Compound & Symmetry & Functional & Result & observed \\
\hline
AgSeO3 & C2/m & r²SCAN+rVV10 & effective hole mass for density of states calculations 5.3 mₑ; valence band effective density of states N$_v$ at 300 K 3.1e+20 cm^-3; energy separation to the next valence band of the same spin 0.04 eV & - \\
Mn$_2$RhCu & Pmm2 & DFT (r2SCAN) & modulus of rigidity (G) 59.4 GPa; tensile modulus 156 GPa; Poisson's ratio 0.31; crystallographic density D$_x$ 8.51 g/cm³; modulus of hydrostatic compression 135 GPa; universal anisotropy factor A$_U$ 4.0 & - \\
LiBiPt$_2$O$_4$ & P4/nmm & DFT (r2SCAN) & CBM effective mass 0.37 mₑ & - \\
Ti$_6$MoCo$_5$ & Immm & DFT (r2SCAN) & cell volume per atom 13.7 Å3/atom & - \\
silver gallium oxide & I-42d & DFT (r2SCAN) & cell volume per atom 13.5 Å3/atom & AgGaO2 (Pna21): volume = 13.59 Å³/atom (293 K, diffraction) \\
Sr$_2$Pd$_4$InSn & P-3m1 & DFT (r2SCAN) & interband contribution to ε$_2$ at 3 eV 5.8; interband contribution to ε$_2$ at 5 eV 4.6 & - \\
CaPtAuAl$_2$ & P4/nmm & DFT (r2SCAN) & spectral reflectance R(λ) at 450 nm 66 %; spectral reflectance R(λ) at 550 nm 71 %; spectral reflectance R(λ) at 633 nm 74 %; spectral reflectance R(λ) at 650 nm 75 % & - \\
Rb$_2$Ag$_2$SnTe$_4$ & Fmm2 & r²SCAN+rVV10 & electric field gradient V$_{zz}$ at Sn -0.89 ×10²¹ V/m²; asymmetry parameter η of the Sn EFG tensor 0.59 & - \\